{"formula": "delta-TiN(001) surface", "case": "slab thickness = 14.7 Å", "xc": "GGA-PBE", "near-Fermi-level density of states (DOS, window half-width ≈ 0.2 eV) [states/eV per atom]": 0.448}
{"formula": "K4ZnAs2", "sg": "R-3m", "case": "(11-20) surface, 14.2 Å film", "xc": "PBEsol+D3(BJ)", "E_vac − E_VBM [eV]": 2.32}
{"formula": "Cu2AlGaO4", "sg": "P-3m1, trigonal", "case": "neutral antisite Ga on the Al sublattice, vs. pure elements, 32 atoms/cell", "xc": "GGA-PBEsol", "remark": "doubtful: it includes the strain energy of another functional's geometry", "E_f [eV]": 2.73}
{"formula": "YSc2InN4(100) surface", "sg": "I4/mmm, tetragonal", "case": "slab thickness = 4.6 Å", "xc": "PET-MAD-S 1.6 (machine-learned potential)", "surface energy γ [J/m²]": 1.05}
{"formula": "beta-Mn2V2O7", "sg": "C2/m, monoclinic", "case": "Ti on the vanadium site, 25% Ti doping", "xc": "GGA-PBE", "calculated highest occupied to lowest unoccupied eigenvalue gap [eV]": 0.000}
{"formula": "TaMo2ReS8", "sg": "Imm2, orthorhombic", "xc": "optB88-vdW", "heat of formation [eV atom⁻¹]": -1.14}
{"formula": "MnFe2Ni3", "sg": "Pmmm, orthorhombic", "xc": "GGA-PBEsol", "cell length a [angstrom]": 2.450, "lattice constant b [angstrom]": 3.547, "length of lattice vector c [angstrom]": 7.373, "mass per unit volume [g/cc]": 8.880, "average nearest-neighbour interatomic distance [angstrom]": 2.449, "separation of the closest pair of atoms [angstrom]": 2.447}
{"formula": "PbSnSTe", "sg": "R3m, rhombohedral", "xc": "HSE", "calculated VBM–CBM gap [eV]": 0.34}
{"formula": "TiNiGe(100) surface", "sg": "Pnma, orthorhombic", "case": "slab thickness = 12.3 Å", "xc": "GGA-PBEsol", "work function Φ [eV]": 2.99}
{"formula": "TiAl", "case": "(110) film, about 10 Å thick ({100} on the underlying cubic axes), with Si for the outermost Al", "xc": "GGA-PBE", "calculated VBM–CBM gap [eV]": 0.00}
{"formula": "ordered Zn0.75Cd0.25O", "sg": "Pm-3m, cubic", "xc": "SevenNet-l3i5 (machine-learned potential)", "θ_D from elastic constants [K]": 418.8}
{"formula": "α-Bi2Se3", "case": "ultrathin sheet, thickness 1 layer", "xc": "LDA", "remark": "doubtful: it includes the strain energy of another functional's geometry", "heat of formation [eV atom⁻¹]": -0.30}
{"formula": "rutile (TiO2)", "case": "(100) facet, slab thickness = 4.6 Å", "xc": "GGA-PBEsol", "E_vac − E_VBM [eV]": 8.02, "lab value": "TiO2 (P42/mnm): ionisation energy 8.2 eV ((110) face)"}
{"formula": "ZrTi3Pd4Sn4", "sg": "P-43m, cubic", "xc": "GGA-PBEsol", "heat of formation [eV atom⁻¹]": -0.67}
{"formula": "InB3P2Sb2", "sg": "R3m", "case": "(11-20) surface, 7.4 Å film", "xc": "r²SCAN", "average nearest-neighbour interatomic distance [angstrom]": 2.111, "separation of the film's two opposite outermost atomic planes [angstrom]": 6.597, "separation of the closest pair of atoms [angstrom]": 1.875}
{"formula": "BiSbTe3", "sg": "R-3m, rhombohedral", "case": "ultrathin sheet, 3-layer stack", "xc": "PBE+D3(BJ)", "E_vac − E_VBM [eV]": 4.72}
{"formula": "t-HfO2(100) surface", "case": "slab thickness = 9.0 Å", "xc": "GGA-PBEsol", "CBM depth below vacuum [eV]": 2.00, "lab value": "HfO2 (phase not stated): electron affinity 2.7 eV"}
{"formula": "Mn3Al", "sg": "Fm-3m", "case": "(110) surface, 8.1 Å film", "xc": "LDA", "remark": "not the ground state; doubtful: the cells may be in different spin or electronic states, so their differences needn't come from the stated change", "near-Fermi-level density of states (DOS, window half-width ≈ 0.2 eV) [states/eV per atom]": 1.146, "near-E_F spin polarization [%]": 5.50, "largest local spin magnetic moment μ_spin [μ_B]": 2.828}
{"formula": "Sn4GeSeTe4", "sg": "Cm, monoclinic", "case": "neutral Ge self-interstitial, vs. pure elements, 30 atoms/cell", "xc": "MACE-MPA-0 (machine-learned potential)", "E_f [eV]": 1.47}
{"formula": "CrNbS4", "sg": "P-6m2, hexagonal", "xc": "LDA", "remark": "doubtful: a missing or small moment may come from starting with too little spin, or none", "near-Fermi-level density of states (DOS, window half-width ≈ 0.4 eV) [states/eV per atom]": 0.454}
{"formula": "In2GaAl2As5(11-20) surface", "sg": "R3m, rhombohedral", "case": "slab thickness = 6.2 Å", "xc": "vdW-DF-cx", "CBM depth below vacuum [eV]": 4.61}
{"formula": "Na3Ag2F5(010) surface", "sg": "Immm, orthorhombic", "case": "slab thickness = 4.9 Å", "xc": "GGA-PBE", "E_vac − E_VBM [eV]": 5.19}
{"formula": "Cs2AgYBr6", "sg": "Fm-3m", "case": "neutral H interstitial, 30-atom cell, from the pure elements", "xc": "r2SCAN+rVV10", "remark": "doubtful: it includes the strain energy of another functional's geometry", "E_f [eV]": 2.28}
{"formula": "GaSe", "case": "sheet", "xc": "PBE+D3", "calculated VBM–CBM gap [eV]": 2.10}
{"formula": "Pt2GeSi", "sg": "Pmma", "case": "neutral Si-on-Ge antisite, 32-atom cell", "xc": "GGA-PBE", "near-Fermi-level density of states (DOS, window half-width ≈ 0.4 eV) [states/eV per atom]": 0.181}
{"formula": "cobalt blue (CoAl2O4)", "case": "neutral missing Co atom, 56-atom supercell", "xc": "GGA-PBEsol", "total magnetization of the cell [μ_B]": 2.981, "largest local spin magnetic moment μ_spin [μ_B]": 2.452}
{"formula": "Fe3Co2Ni", "sg": "Cmmm", "case": "(100) surface, 5.8 Å film", "xc": "EAM (force field)", "surface energy γ [J/m²]": 1.70}
{"formula": "MgWO4(110) surface", "sg": "I41/amd, tetragonal", "case": "slab thickness = 4.8 Å", "xc": "SCAN", "remark": "doubtful: it includes the strain energy of another functional's geometry", "surface energy γ [J/m²]": 0.70}
{"formula": "Sc2AlRu", "sg": "P4/mmm, tetragonal", "xc": "r²SCAN", "compression modulus [GPa]": 116}
{"formula": "Y2Lu2S5O", "sg": "C2, monoclinic", "xc": "GGA-PBE", "heat of formation [eV atom⁻¹]": -2.23}
{"formula": "HgGeSb2", "sg": "R3m, rhombohedral", "xc": "GGA-PBE", "remark": "doubtful: it includes the strain energy of another functional's geometry", "heat of formation [eV atom⁻¹]": 0.16}
{"formula": "TiS3", "case": "neutral missing Ti atom in a sheet, 32-atom supercell", "xc": "HSE", "remark": "doubtful", "CBM depth below vacuum [eV]": 5.21}